Computed values

tetragonal KN3 in I4/mcm
functional: r2SCAN+rVV10, without spin-orbit coupling, at 300 K
DOS effective mass of electrons mde: 1.34 m0
hole density-of-states effective mass: 2.37 m0

Zr5Al3N in P63/mcm, #193
functional: DFT-PBEsol
E_f: -0.8 eV per atom

aluminum tetraoxycarbide (Al4CO4) in Cmc21, #36
functional: r2SCAN+rVV10
volume: 12 Å^3/atom
observed: volume = 12.46 Å³/atom (diffraction)

Ag8Cd15Al8WO32 in I-4, #82
functional: DFT (r2SCAN)
volume: 14 Å^3/atom

LuWO4 in P2/c, #13
functional: hybrid DFT (HSE06)
E_f: -2.7 eV per atom

Ba2CoWO6 in Fm-3m, #225
functional: DFT (r2SCAN)
elongation of the Wulff polyhedron: 1
equilibrium crystal shape (ECS) flatness: 1
average surface energy of the equilibrium crystal shape: 0.993 J/m2
ΔEf (5 nm particle): -2.514 eV per atom
particle sphericity from the Wulff construction: 0.94

zinc-blende gallium arsenide in F-43m, #216, copper at an interstitial site
functional: a hydrogen-like model (on r2SCAN's band mass)
remark: a hydrogen-like estimate
EC − ED: 0.01 eV
min(ET − EV, EC − ET) for the deepest defect level: 0.01 eV

NaAg7Al8S16 in I-4, #82, spin-restricted
functional: DFT (r2SCAN)
volume: 21 Å^3/atom

Al3Se2S2 in C2/m
functional: r2SCAN+rVV10
ρ_calc: 3.83 g/cm3
E_compound − E_competing phases: 158 meV/atom
energy of cohesion: 4.17 eV per atom
DOS at EF: 0.19 per eV per atom

CdTi8Sn7F48 in Fm-3m, #225
functional: PBE0
calculated band-gap energy: 4.8 eV

Zr2BN in R-3m, #166, (10-17)-oriented surface
functional: DFT (r2SCAN)
work function φ: 3.7 eV

CaPbTe2 in P4/mmm, #123, (0 0 1)-oriented surface
functional: r2SCAN+rVV10
surface energy σ: 0.4 J/m2